Computed values

Compound	Space group	System	Functional	Remark	Result	experiment
Rh2O3(II)-type gallium(III) oxide	-	(010) in-plane biaxial strain of +1%	TASK	-	calculated band gap E_g 4.14 eV	Ga2O3 (phase not stated): band gap 4.8 eV (native surface oxide on Ga)
BaSnTeO6	P-6c2	on the lattice of BaGeTeO6	DFT (r2SCAN)	without LO-TO splitting	top zone-centre optical mode 759 cm-1	-
Mg6In2N	Fm-3m	-	hybrid DFT (HSE06)	-	volume per atom 19.4 Å^3/atom	-
Y3PdAg2	P-3m1	on the lattice of Y3PdZn2	DFT (r2SCAN)	without LO-TO splitting	top zone-centre optical mode 162 cm-1	-
CdRb2F4	#139	-	AM05	-	lowest optical-branch frequency at the BZ center (negative for an imaginary mode) 23.43 cm-1	-
In6Ir	#123	pressure: 1 GPa	DFT (r2SCAN)	without LO-TO splitting	top zone-centre optical mode 163 cm-1	-
BiKSTe	#160	-	DFT (PBEsol)	-	static dielectric constant ε_0 31.6	-
In4Al2AsP5	P3m1	-	PET-MAD-S 1.6 (machine-learned potential)	-	elastic stiffness coefficient c44 29.64 GPa; ν_VRH 0.289; Vickers hardness (empirical model) 5.015 GPa; polycrystalline P-wave velocity 5.143 km s⁻¹; aggregate shear-wave velocity V_S 2.803 km s⁻¹; θ_D from the mean sound velocity 321.3 K	-
AgIrCaBaN	#74	(001) in-plane biaxial strain of -1%	PET-OMat-S (machine-learned potential)	without LO-TO splitting	top zone-centre optical mode 871 cm-1	-
Al2Co2Si	#164	uniaxial strain ∥ [0001]: -1%	DFT (LDA)	-	volume per atom 12.3 Å^3/atom	-
Al5GaN3As3	#156	-	DFT (r2SCAN)	-	density 4.096 g/cm^3; mean NN distance 2.061 Å; a 3.554 Å; c 17.47 Å; average distance from the As site to its 4 nearest neighbors 2.348 Å	-
In2Al2PSb3	R3m	-3% biaxial strain in the (0001) plane	PET-OMat-S (machine-learned potential)	without LO-TO splitting	top zone-centre optical mode 405 cm-1	-
Pt3IrMo4	#38	-	r2SCAN+SOC	-	enthalpy of formation -0.35 eV per atom	-
h-boron nitride	#194	uniaxial strain ∥ [1-100]: -0.75%	GFN1-xTB (tight binding)	-	calculated band gap E_g 4.05 eV	unstrained BN (hexagonal, P63/mmc): band gap 6.4 eV (approximate)
RhIr	#187	-	hybrid DFT (HSE06)	-	calculated band gap E_g 0.00 eV	-
InZnAg2	#160	-	hybrid DFT (HSE06)	doubtful: it includes the strain energy of another functional's geometry	enthalpy of formation 0.03 eV per atom	-
beta-strontium cyanamide	-	pressure: 2 GPa	DFT (LDA)	-	electron effective mass 0.57 m_e	-
beryllia (BeO)	#216	(001) in-plane biaxial strain of +3%	PET-OMat-S (machine-learned potential)	-	elastic strain energy 13.87 meV per atom; direction-averaged in-plane stress σ_ip (positive for tension) 10.60 GPa	-
nickel orthovanadate (Ni3V2O8)	#2	-	PBEsol+DMFT	-	calculated band gap E_g 2.06 eV	Ni3V2O8 (Kagome staircase, Cmce): band gap 2.29 eV (single crystal, 300 K, optical absorption)
MnHgSeTe	Cm	-	HISS	-	calculated band gap E_g 0.89 eV	-
europium dicarbide (EuC2)	#139	-	DFT (PBEsol)	-	enthalpy of formation -0.05 eV per atom	EuC2 (phase not stated): formation enthalpy -15 kcal/mol (298 K)
BiLaLi2Te4	#10	-	DFT (PBEsol)	-	lowest optical-branch frequency at the BZ center (negative for an imaginary mode) 30.98 cm-1; average high-frequency dielectric constant 12.42; orientationally averaged refractive index in the long-wavelength limit 3.524	-
WNi2	P6/mmm	-	hybrid DFT (HSE06)	-	enthalpy of formation 0.13 eV per atom	-
tetragonal rutile vanadium dioxide	-	-	hybrid DFT (HSE06)	-	net magnetization 0.33 μB per atom	-